First-principles data

hybrid DFT (HSE06) predicts that Ti2InC MAX phase (-0.75% uniaxial strain along [0001]) has an atomic volume of 15 A^3/atom.

DFT-PBEsol gives Al3AsSb2 (space group I-4m2) (-1.5% uniaxial strain along [001]) an atomic volume of 27 A^3/atom.

PET-MAD-S 1.6 (machine-learned potential) gives Ga1 N2 Sc1 (space group No. 156) an atomic volume of 13 A^3/atom.

HISS gives NbRu2RhAl2 (space group P2/m) an atomic volume of 14 A^3/atom.

hybrid DFT (HSE06) predicts that Al1 F6 Y1 (space group No. 225) (-3% biaxial strain in the (001) plane) has an atomic volume of 15 A^3/atom.

MACE-MPA-0 (machine-learned potential) predicts that La2PdCu (space group P4/mmm) has an atomic volume of 25 A^3/atom.

DFT-PBEsol gives Nb3 Pd1 (space group No. 223) an atomic volume of 17 A^3/atom.

DFT-PBEsol predicts that C1 N1 Ta1 V1 (space group No. 44) has an atomic volume of 10 A^3/atom.

As measured, unstrained BN (P63/mmc) has a volume of 9.04 Å³/atom (diffraction). GFN1-xTB (tight binding) predicts that h-boron nitride (space group No. 194) (+0.75% uniaxial strain along [1-100]) has an atomic volume of 9 A^3/atom.

DFT (LDA) gives Br5 Cs4 Tl1 (space group No. 79) an atomic volume of 42 A^3/atom.

DFT-PBEsol gives Sn1 V2 (space group No. 139) an atomic volume of 15 A^3/atom.

r²SCAN+SOC gives Lu2Ti2O7 (lutetium titanate) (space group No. 12) (-3% uniaxial strain along [001]) an atomic volume of 14 A^3/atom.

optB88-vdW predicts that Ba1 Pd2 Zn1 (space group No. 166) has an atomic volume of 24 A^3/atom.

DFT-PBEsol gives ScZn2SbO6 (space group R3) an atomic volume of 11 A^3/atom.

DFT (r2SCAN) gives In1 La1 Te2 (space group No. 160) an atomic volume of 38 A^3/atom.

r²SCAN+D3(BJ) gives Na3LiCu4S4 (space group C2/m) an atomic volume of 16 A^3/atom.